Simulation summary

- cubic Rb2CoF6 [Fm-3m]: r²SCAN volume 16.8 Å³/atom [experiment: volume = 16.82 Å³/atom (diffraction)]
- tetragonal Cs3TaO4 [I-42m]: DD-RSH-CAM calculated band gap 6.61 eV
- orthorhombic MgSc3C [Cmmm]: r²SCAN (remark: doubtful: the average over energy may be far from the value at the Fermi level itself, and can even change the other way) density of states within about 0.2 eV of the Fermi level 1.053 states/eV per atom
- monoclinic BaCdTiSe4 [P2_1/m], (100) in-plane biaxial strain of -1%: r²SCAN hole mass (harmonic mean over directions) 1.109 m_e, energy relative to the unstrained cell 0.780 meV/atom, mean in-plane stress, positive in tension -0.389 GPa
- rhombohedral Sc3Ag3VSe8 [R-3m]: r²SCAN formation energy -1.13 eV/atom
- tetragonal BaCrO4 [I4_1/a]: r²SCAN lattice constant a 5.340 Å, lattice constant c 13.23 Å, density 4.459 g/cm³, mean distance to the nearest neighbour 1.842 Å, shortest distance from Cr to its first shell of neighbours 1.657 Å, longest distance from Cr to its first shell of neighbours 1.657 Å [experiment: BaCrO4 (orthorhombic, Pnma): density = 4.498 g/cm³ (288 K)]
- orthorhombic C4H10N2O2 [Pnma], (100) in-plane biaxial strain of +0.8%: HSE06+D3 lattice constant a 9.295 Å, lattice constant b 9.329 Å, lattice constant c 7.874 Å, density 1.149 g/cm³, mean distance to the nearest neighbour 1.111 Å, shortest distance from O to its first shell of neighbours 1.262 Å [experiment: C4H10N2O2 (Pnma): a = 10.051, b = 9.213, c = 7.795 Å (293 K, diffraction, on the paper's own axes)]
- trigonal Mn2FePdNi2 [P3m1]: SOGGA magnetic moment 1.81 μB/atom
- WFeRu6 [P4/mmm], +3.38% shear strain between [001] and [110]: HSE (remark: not the ground state) calculated band gap 0.00 eV
- monoclinic LaZnSi2 [P2_1/m]: SevenNet-0 (machine-learned potential) (remark: without LO-TO splitting) highest zone-center phonon 332 cm-1
- monoclinic VCoFe6Pt2Ni6 [Cm]: GGA-PBEsol (remark: doubtful) mean distance from the V site to its 12 nearest neighbours 2.537 Å
- tetragonal Na2HfTaO6 [P4/mmm]: MACE-MPA-0 (machine-learned potential) formation energy -2.71 eV/atom
- cubic Ir7Ga [Fm-3m]: SevenNet-0 (machine-learned potential) volume 14.6 Å³/atom
- monoclinic Au2ClF3 [C2]: r2SCAN+D3(BJ) (remark: doubtful: the gap is so narrow that the bands may be crossed or inverted) calculated smallest direct gap 0.133 eV
- Ni2AuIn2 [P3m1], at 16 GPa: SevenNet-0 (machine-learned potential) volume 15.6 Å³/atom
- tetragonal Fe9Co2Pd [P4/mmm]: SevenNet-0 (machine-learned potential) formation energy -0.09 eV/atom